Compound	Symmetry	Case	Method	Remark	Result	experiment
RuLaP	P6<sub>3</sub>/mmc	-	TM	-	V/N 20.1 Å3/atom	-
Li<sub>2</sub>KSb	R3m	-	r2SCAN	-	E<sub>form</sub> -0.68 eV/atom	-
LaKS<sub>2</sub>	R-3m	+3% uniaxial strain along [1-100]	revTPSS	-	calculated smallest direct gap 2.979 eV	-
La<sub>2</sub>LiO<sub>3</sub>H	Immm	-	MACE-MPA-0 (machine-learned potential)	without LO-TO splitting	highest-frequency Γ mode without LO–TO splitting 1325 cm-1	-
SnSi3	R3m	-	PET-OMAD-S (machine-learned potential)	-	lattice thermal conductivity (κ<sub>xx</sub> + κ<sub>yy</sub> + κ<sub>zz</sub>)/3 at room temperature 35.41 W m-1 K-1; κ<sub>ph</sub>(300 K) perpendicular to the c axis 38.32 W m-1 K-1; c-axis component of the lattice thermal conductivity tensor at room temperature 29.59 W m-1 K-1; average lattice thermal conductivity of the isotopically pure crystal at room temperature 39.17 W m-1 K-1	-
Bi<sub>2</sub>ZrCu<sub>2</sub>	P-3m1	-	WC	-	V/N 22.6 Å3/atom	-
KIF<sub>2</sub>	P6<sub>3</sub>/mmc	-1.5% biaxial strain in the (10-10) plane	WC	without LO-TO splitting	highest-frequency Γ mode without LO–TO splitting 473 cm-1	-
Gd2S3-type Sc<sub>2</sub>O<sub>3</sub>	-	-	r2SCAN	-	E<sub>form</sub> -3.72 eV/atom	Sc2O3 (Ia-3): formation enthalpy -1908.7 kJ/mol (298 K)
CdCa<sub>4</sub>As	P4/mmm	-	PET-OMat-S (machine-learned potential)	without LO-TO splitting	highest-frequency Γ mode without LO–TO splitting 180 cm-1	-
YNiZnSi2	I-4m2	-	HSE06	-	calculated band gap 0.00 eV	-
TaTi<sub>2</sub>Ge<sub>6</sub>	C222	-	HSE06	-	DOS near E<sub>F</sub> (about ±0.2 eV) 0.263 states/eV per atom	-
ordered Mg<sub>0.5</sub>Zn<sub>0.5</sub>O	C222	on the lattice of CdZnO2	HSE06	-	calculated band gap 3.07 eV	Mg0.5Zn0.5O (alloy, P63mc): band gap 4.5 eV (film)
Ag<sub>3</sub>SbO<sub>4</sub>	P-43n	+2% uniaxial strain along [110], other dimensions held	BEEF-vdW	-	DOS near E<sub>F</sub> (about ±0.4 eV) 0.402 states/eV per atom; strain energy per atom 1.094 meV/atom; applied uniaxial stress (σ > 0 for tension) 1.189 GPa	-
SrSi	R-3m	-	r2SCAN	doubtful	ω<sub>p</sub> ∥ c 1.436 eV	-
WVSe<sub>2</sub>Te<sub>2</sub>	P3m1	-	LDA	doubtful: it includes the strain energy of another functional's geometry	E<sub>form</sub> -0.38 eV/atom	-
NiCo<sub>4</sub>	Immm	+2.4% biaxial strain in the (100) plane	r2SCAN	-	a-axis length 2.435 Å; b-axis lattice constant 3.590 Å; c-axis length 12.69 Å; D<sub>calc</sub> 8.818 g cm⁻³; mean nearest-neighbor separation 2.435 Å; minimum first-shell distance around Ni 2.435 Å	-
Ni<sub>2</sub>IrSr<sub>2</sub>	Immm	-	r2SCAN	-	electron-phonon interaction constant lambda 0.212; conduction-electron mean free path at room temperature 10.16 nm	-
Cu<sub>2</sub>RuW	Ama2	-	r2SCAN	-	D<sub>calc</sub> 12.99 g cm⁻³; mean nearest-neighbor separation 2.535 Å; a-axis length 4.345 Å; b-axis lattice constant 9.160 Å; c-axis length 5.292 Å; mean distance d<sub>avg</sub> of the 12 nearest atoms from the Cu site 2.646 Å	-
TaPbP	P4/nmm	-	PET-MAD-S 1.6 (machine-learned potential)	-	lowest zone-centre optic mode frequency (negative when imaginary) -39.26 cm-1	-
Lu2TaNbO8	I-4	-	PBEsol	-	hole conductivity effective mass (directional harmonic mean) 1.901 m0; largest normal-mode wavenumber at the simulation cell's Brillouin-zone center 797.2 cm-1	-
BiScBa<sub>2</sub>O<sub>6</sub>	R-3	-1% biaxial strain in the (0001) plane	PBEsol	-	strain energy per atom 2.469 meV/atom; mean biaxial stress (tension positive) -2.760 GPa	-
Mo<sub>3</sub>As	Pm-3n	-	HSE06	-	E<sub>form</sub> -0.04 eV/atom	-
HgCd<sub>2</sub>Mg<sub>3</sub>S<sub>6</sub>	P3m1	-	r2SCAN+SOC	-	V/N 24.1 Å3/atom	-
FePtNi10	C2/m	-2.4% uniaxial strain along [010]	r2SCAN	-	lowest zone-centre optic mode frequency (negative when imaginary) 105.3 cm-1	-
PbSnMg<sub>2</sub>S<sub>2</sub>Se<sub>2</sub>	Cm	+2% uniaxial strain along [001], other dimensions held	PBE0-1/3	-	calculated band gap 2.57 eV	-
PdTa	P4/nmm	+0.8% uniaxial strain along [100]	r2SCAN	-	lowest zone-centre optic mode frequency (negative when imaginary) 132.2 cm-1	-
Co2FeAl	Fm-3m	-3.6% uniaxial strain along [001]	HSE06	without LO-TO splitting	highest-frequency Γ mode without LO–TO splitting 368 cm-1	-
B<sub>4</sub>P<sub>2</sub>AsSb	Pmm2	at 15 GPa	DD-r2SCANH	-	calculated band gap 1.23 eV	-
BiAsTe	C2/m	at 1 GPa	HSE06+D3(BJ)	-	V/N 28.7 Å3/atom	-
ZrSrSi<sub>2</sub>O<sub>7</sub>	C2	+1% biaxial strain in the (001) plane	rigid-ion Morse (force field)	-	strain energy per atom 1.615 meV/atom; mean biaxial stress (tension positive) 1.970 GPa	-
RhCuO<sub>2</sub>	C2/m	-	PBEsol	-	elastic stiffness coefficient c<sub>11</sub> 234.7 GPa; elastic stiffness coefficient c<sub>12</sub> 113.0 GPa; elastic stiffness coefficient c<sub>13</sub> 170.1 GPa; elastic stiffness coefficient c<sub>33</sub> 421.1 GPa; elastic stiffness coefficient c<sub>44</sub> 27.25 GPa	-
GaBiO<sub>3</sub>	Pcca	-	HSE06+BSE	-	RI at 589 nm (incl. excitons) 2.336	-